First-principles data

FeCo4Cu3 intermetallic (Pmmm), +3% biaxial strain in the (100) plane
functional: EAM (force field)
volume per atom: 12 Å^3/atom

Pb5SnS3Te3 (P3m1)
functional: PET-OMAD-S (machine-learned potential)
volume per atom: 29 Å^3/atom

ZnTl3AsSe4 (P1)
functional: DFT-HSE06
volume per atom: 29 Å^3/atom

Ba5AuZn4 intermetallic (P4/mmm), -0.75% uniaxial strain along [100]
functional: DFT-HSE06
volume per atom: 34 Å^3/atom

La4Zn3 (R-3)
functional: PET-MAD-S 1.6 (machine-learned potential)
volume per atom: 27 Å^3/atom

cesium yttrium fluoride (CsY2F7) (Cmmm)
functional: DFT-HSE06
volume per atom: 18 Å^3/atom

LaPt2Zn2 intermetallic (I4/mmm)
functional: DFT-r2SCAN
volume per atom: 19 Å^3/atom

stannite-type CdCu2Se4Sn, -1% uniaxial strain along [100]
functional: vdW-DF
volume per atom: 28 Å^3/atom
measured: unstrained CdCu2Se4Sn (I-42m): volume = 24.26 Å³/atom (diffraction)